First-principles data

NiLaBC in P41 | DFT (PBE) | cell length a 3.947 Å | length of lattice vector c 14.86 Å
PbBaBr in R-3m, on the lattice of BaPbI | SevenNet-0+D3(BJ) (machine-learned potential) | G_VRH 6.10 GPa | E_VRH 15.08 GPa | C11 33.89 GPa | C12 18.20 GPa | C13 2.79 GPa | C33 5.88 GPa
ordered NaIn0.5Ga0.5Se2 in Amm2 | MACE-MPA-0 (machine-learned potential) | wavenumber of the lowest-lying optical phonon at the Brillouin zone centre (negative if imaginary) 28.28 cm-1
ordered ZnS0.5Se0.25Te0.25 in P3m1 | Stillinger-Weber (force field) | V/N 23 Å³ per atom
Au2Pd9Mo in I4/mmm | MACE-MPA-0 (machine-learned potential) | G_VRH 60.73 GPa | E_VRH 162.1 GPa | C11 255.4 GPa | C12 89.97 GPa | C13 142.6 GPa | C33 212.6 GPa
Mg2Ba2Sb2O in I4/mmm | SevenNet-l3i5 (machine-learned potential) | V/N 28 Å³ per atom
CoAgCuCa2O2S2 in I-4m2 | DFT-LDA | net magnetization 0.2 Bohr magnetons per atom
CoIn4 in Im-3m | PET-OMat-S (machine-learned potential) (remark: without LO-TO splitting) | highest-frequency Γ mode without LO–TO splitting 209 cm-1
Zn2Rh3Ba in P6/mmm, -1.2% biaxial strain in the (0001) plane | HSE06 hybrid DFT | V/N 18 Å³ per atom
BaSrAu3Al4As in Pmm2 | DFT (PBEsol) | V/N 22 Å³ per atom
C8H16N2O8S2 in P-1, -1% uniaxial strain along [001] | PET-MAD-S 1.6+D3(BJ) (machine-learned potential) | V/N 9 Å³ per atom [experiment: unstrained C8H16N2O8S2 (P-1): volume = 9.32 Å³/atom (295 K, diffraction)]
MnAl6 in Cmcm | DFT (PBEsol) | DOS within ~0.4 eV of E_F 0.342 states/eV per atom
Ru5Mo in Cmmm, -1% biaxial strain in the (001) plane | DFT (PBEsol) | V/N 14 Å³ per atom
magnesium orthostannate in Cmc21 | HSE06 hybrid DFT | V/N 11 Å³ per atom
ordered Cd0.5Zn0.5BeS2 in P3m1 | DFT (PBEsol) (remark: without LO-TO splitting) | highest-frequency Γ mode without LO–TO splitting 618 cm-1
Al2In2NAs3 in Amm2, +2.25% shear strain between [100] and [001] | r2SCAN-L (remark: doubtful: the average over energy may be far from the value at the Fermi level itself, and can even change the other way) | DOS within ~0.2 eV of E_F 0.124 states/eV per atom